Calculated properties

When Ga6N2P3As (space group P3m1) (+3% shear strain between [1-100] and [0001]) is calculated with DFT-LDA, the computed E_gap is 0.00 eV.
We ran DFT-LDA on AlInBi4Se8 (space group P2/m) and found that its computed E_gap is 0.00 eV.
When Ba2Bi2O7 (space group C2/m) (-1.2% biaxial strain in the (010) plane) is calculated with evGW0@r²SCAN, the computed E_gap is 3.28 eV.
We ran r²SCAN+rVV10 on TiSn2Se6 (space group R-3) (on the lattice of TiSn2S6) and found that its computed E_gap is 0.00 eV.
We ran HSE06+D3 on CO2 (space group Pnma) (at 2 GPa) and found that its computed E_gap is 8.54 eV.
We ran HSE on TaIr3Al2 (space group P4/mmm) (at 5 GPa) and found that its computed E_gap is 0.00 eV.
When TaTiCo4Al2 (space group P4/mmm) is calculated with DFT-LDA, the computed E_gap is 0.00 eV.
When wurtzite-stannite Cu2CdGeS4 (space group Pmn21) (+1% biaxial strain in the (010) plane) is calculated with GLLB-SC, the computed E_gap is 1.67 eV. Experiment gives unstrained Cu2CdGeS4 (Pmn21) a band gap of 2.04 eV (powder, external quantum efficiency edge).